Compound  Symmetry  System  Functional  Calculated E_g [eV]  expt.
Zr3NbC4  R-3m  -2% biaxial strain in the (0001) plane  r²SCAN  0.00  -
HfMoO5  Pm  under uniaxial strain of +3% in the [100] direction, other dimensions fixed  PBE0@PBE  3.24  -
double perovskite Ca3WO6  -  -0.8% biaxial strain parallel to (001)  HSE06@PBE  5.01  unstrained Ca3WO6 (P21/c): band gap = 3.6 eV (powder, diffuse reflectance)
CdSnTe2  P4mm  -  PBEsol  0.00  -